layered lithium cobalt oxide, +1% strain applied along the [0001] axis; vdW-DF-cx; volume per atom 8.1 Å^3/atom; vs experiment: unstrained LiCoO2 (R-3m): volume = 8.04 Å³/atom (298 K, diffraction)
Sn3GeO8 (P2), +2% uniaxial strain along [010]; rSCAN (remark: doubtful); hole effective mass (harmonic mean over directions) 2.693 m_e
HfV3N4 (Pm-3m); PET-OMAD-S (machine-learned potential); arithmetic mean of the Voigt and Reuss shear moduli 163.5 GPa; isotropic Young's modulus in the Voigt–Reuss–Hill (VRH) scheme 420.6 GPa; elastic stiffness constant C11 645.6 GPa; elastic stiffness constant C12 169.4 GPa; elastic stiffness constant C44 126.6 GPa
HfLu (P-6m2); PBE; density of states within about 0.2 eV of the Fermi energy 1.262 states/eV per atom; mean Fermi speed 2.755 10⁵ m/s
HfSiC2 (P-4m2); PBEsol; volume per atom 12.9 Å^3/atom
HgZnSeTe (Pmm2); LDA; volume per atom 27.1 Å^3/atom
Gd3Rh3Al8 (Immm); PBE+U; formation energy from the elements -0.69 eV atom⁻¹
WTi3Si4 (Pmm2); optB88-vdW (remark: doubtful: it includes the strain energy of another functional's geometry); formation energy from the elements -0.31 eV atom⁻¹
Cu2BiSb (P-6m2); PET-OMAD-S (machine-learned potential); arithmetic mean of the Voigt and Reuss shear moduli 31.76 GPa; isotropic Young's modulus in the Voigt–Reuss–Hill (VRH) scheme 84.18 GPa; elastic stiffness constant C11 118.3 GPa; elastic stiffness constant C12 65.69 GPa; elastic stiffness constant C13 56.97 GPa; elastic stiffness constant C33 127.8 GPa
Al4Br7 (R-3m); PBEsol; electron effective mass m* 0.42 m_e
CdTiO2S (P4/mmm); MACE-MPA-0 (machine-learned potential); lowest zone-center optical phonon frequency (negative if imaginary) -175.5 cm-1
lithium orthovanadate (Pmn21), biaxial ε_∥ = -0.75%, (001) plane; PBEsol; volume per atom 10.4 Å^3/atom; vs experiment: unstrained Li3VO4 (Pmn21): volume = 10.65 Å³/atom (diffraction)
In2AsSb (C222), -1% strain applied along the [100] axis; PBE; cell parameter a 3.152 angstrom; b-axis lattice constant 8.078 angstrom; lattice parameter c 8.094 angstrom; calculated density 6.869 g/cm³; average nearest-neighbor distance ⟨d_NN⟩ 2.923 angstrom; minimum first-shell distance around In 2.879 angstrom
RuNiSi4 (R-3m); PBEsol; calculated density 5.415 g/cm³; average nearest-neighbor distance ⟨d_NN⟩ 2.353 angstrom; cell parameter a 3.864 angstrom; lattice parameter c 19.36 angstrom; mean distance between the nickel site and the 8 closest atoms 2.355 angstrom
SiGe (Cm); HSE06@PBE; calculated bandgap 1.04 eV; vs experiment: Si0.5Ge0.5 (alloy, amorphous): optical gap = 1.43 eV (film, hydrogenated a-Si,Ge:H, about 50 at.% Ge, magnetron sputtered, Tauc plot)
KYTi2O6 (P4/mmm), on the lattice of KYHf2O6; r2SCAN (remark: doubtful); electron effective mass m* 0.72 m_e